DFT results

PBE0@PBE run on GaAl5P3As3 (No. 156) finished: computed smallest direct gap = 3.027 eV
r2SCAN meta-GGA run on Ba3In2O6 (I4/mmm) finished: computed smallest direct gap = 1.962 eV
GGA-PBEsol run on BaTiO3 (No. 221), constrained to the SrTiO3 lattice finished: computed smallest direct gap = 1.902 eV; vs observed: unstrained BaTiO3 (Pm-3m): band gap 3.41 eV (thermal gap from high-temperature equilibrium conductivity (above 600 C), conductivity minimum vs PO2)
GGA-PBE run on GaScO3 (No. 148), constrained to the GaAlO3 lattice finished: computed smallest direct gap = 5.023 eV
GGA-PBEsol run on InAlP2 (No. 115), uniaxial [001] strain of -1% finished: computed smallest direct gap = 1.660 eV; vs observed: Al0.5In0.5P (alloy, F-43m): smallest direct gap 2.69 eV (film, 5 K)
GW (G0W0@PBE) run on Hf3TiO8 (No. 115), constrained to the Hf3ZrO8 lattice finished: computed smallest direct gap = 3.943 eV
PBE+D2 run on InGaN2 (No. 156) finished: computed smallest direct gap = 0.258 eV; vs observed: In0.5Ga0.5N (alloy, wurtzite, P63mc): band gap 1.75 eV (film, 295 K, optical absorption)
HSE06@PBE run on α-quartz GeO2 (No. 154), +1% (0001) biaxial strain finished: computed smallest direct gap = 5.343 eV; vs observed: unstrained GeO2 (hexagonal, quartz type, P3121): band gap 6.6 eV
HSE06@PBE run on In2Ag4Cl5Br (No. 156) finished: computed smallest direct gap = 2.919 eV
DFT-LDA run on InAlN2 (P3m1), -2% biaxial strain in the (10-10) plane finished: computed smallest direct gap = 1.235 eV; vs observed: Al0.5In0.5N (alloy, wurtzite, P63mc): optical gap 2.56 eV (film, sputtered on sapphire, degenerate n-type 10^20-10^21 cm-3, Burstein-Moss shifted)
GGA-PBEsol run on calcite-type InBO3 (R-3c) finished: computed smallest direct gap = 2.924 eV
HSE06+D3(BJ) run on Ga3Al2N5 (I-4m2), +2% uniaxial strain along [100] finished: computed smallest direct gap = 3.477 eV; vs observed: Al0.4Ga0.6N (alloy, wurtzite, P63mc): band gap 4.22 eV (film, 295 K, optical transmission)